Simulation summary

We ran DFT (r2SCAN) on K2Ca2(SO4)3 (space group P212121) and found that its nearest neighbours (S–O) is 1.47 Å, its nearest neighbours (Ca–O) is 2.30 Å and its nearest neighbours (K–O) is 2.71 Å.

We ran DFT (r2SCAN) on AgIn4Ga (space group I4/mcm) and found that its field gradient Vzz (Ag) is -0.66 ×10²¹ V/m², its field gradient's asymmetry (Ag) is 0.00, its field gradient Vzz (In) is -0.90 ×10²¹ V/m², its field gradient's asymmetry (In) is 0.68, its quadrupole coupling size (In) is 16.7 MHz and its highest NQR line (In) is 2.68 MHz.

When Ho12Pt7In (space group I4/mcm) is calculated with DFT (r2SCAN), the electrons per atom (filled shells, Ho 5d) is 2.0, the band centre from the Fermi level (filled shells, Ho 5d) is -2.41 eV, the electrons per atom (filled shells, Pt 5d) is 8.9, the band centre from the Fermi level (filled shells, Pt 5d) is -3.74 eV, the electrons per atom (filled shells, In 5s) is 1.3 and the band centre from the Fermi level (filled shells, In 5s) is -5.58 eV.

We ran DFT (r2SCAN) on CsUTeO6 (space group Imma) and found that its mean Bader charge (Cs) is 0.92 e, its mean Bader charge (U) is 2.88 e, its mean Bader charge (Te) is 3.50 e and its mean Bader charge (O) is -1.21 e.

We ran DFT (r2SCAN) on Sr2AgAu4Zn3 (space group P-4m2) and found that its volume is 21.7 Å³/atom.

When MnGaCl5 (space group C2/c) is calculated with r2SCAN+U+rVV10, the electron density of states mass is 0.60 m_e, the effective density of conduction states at 300 K is 1.2e+19 per cm³, the distance to the next conduction band of its spin is 0.58 eV, the hole mass is 3.7 m_e, the hole density of states mass is 4.6 m_e and the effective density of valence states at 300 K is 2.5e+20 per cm³.

When V4MoAl (space group P4/mmm) is calculated with DFT (r2SCAN), the interband ε2 (0.5 eV) is 55, the interband ε2 (0.75 eV) is 46, the interband ε2 (1 eV) is 54, the interband ε2 (1.25 eV) is 48, the interband ε2 (1.5 eV) is 41 and the interband ε2 (2 eV) is 28.

We ran r2SCAN+rVV10 on Rb2BaPbBr6 (space group P21/c) and found that its nearest neighbours (Pb–Br) is 3.01 Å, its nearest neighbours (Ba–Br) is 3.17 Å and its nearest neighbours (Rb–Br) is 3.39 Å.

When AgBiS2 (space group R-3m) is calculated with r2SCAN+rVV10, the volume is 28.0 Å³/atom. As measured, AgBiS2 (P-3m1) has a volume of 22.79 Å³/atom (diffraction).

When YZn5 (space group P6/mmm) is calculated with DFT (r2SCAN), the unscreened plasma energy of free electrons is 5.94 eV, the least unscreened plasma energy over polarisations is 5.16 eV, the lowest plasmon is 13.30 eV, the plasmonic quality −ε1/ε2 at 633 nm is 0.62, the sunlight absorbed by an opaque piece is 34 % and the daylight through a 10 nm film is 28 %.

When Sc4HfIn5 (space group P4/mmm) is calculated with DFT (r2SCAN), the states at the Fermi level per eV per atom of its element (Sc 3d) is 0.76, the states at the Fermi level per eV per atom of its element (Hf 5d) is 0.84, the states at the Fermi level per eV per atom of its element (In 5s) is 0.019 and the states at the Fermi level per eV per atom of its element (In 5p) is 0.15.

When Ba3Mg9Ag2 (space group Immm) is calculated with DFT (r2SCAN), the unscreened plasma energy of free electrons is 3.19 eV, the least unscreened plasma energy over polarisations is 2.87 eV, the lowest plasmon is 9.01 eV, the plasmonic quality −ε1/ε2 at 633 nm is 1.1, the sunlight absorbed by an opaque piece is 28 % and the daylight through a 10 nm film is 40 %.